DFT results

1. rhombohedral titanium(III) fluoride: revPBE+D3 volume per atom 14.5 Å3/atom [experimental value: volume = 14.53 Å³/atom (diffraction)]
2. Rb2In2Te6O16 in P-1, no. 2: optB86b-vdW volume per atom 17.3 Å3/atom [experimental value: volume = 17.27 Å³/atom (298 K, diffraction)]
3. C15 Pt2Pr: BEEF-vdW volume per atom 20.4 Å3/atom [experimental value: volume = 19.09 Å³/atom (diffraction)]
4. rock salt barium monoxide: DFT-r2SCAN volume per atom 21.7 Å3/atom
5. α-tellurium dioxide: DFT-HSE06 volume per atom 15.4 Å3/atom [experimental value: volume = 14.70 Å³/atom (diffraction)]
6. Rh2GdSi2 in I4/mmm, no. 139: BLYP volume per atom 17.5 Å3/atom
7. NbSe3 (niobium triselenide) in P21/m, no. 11: DFT-PBE volume per atom 23.7 Å3/atom [experimental value: volume = 21.24 Å³/atom (diffraction)]
8. monoclinic CuO in C2/c: vdW-DF3-opt2 volume per atom 10.9 Å3/atom [experimental value: volume = 10.11 Å³/atom (diffraction)]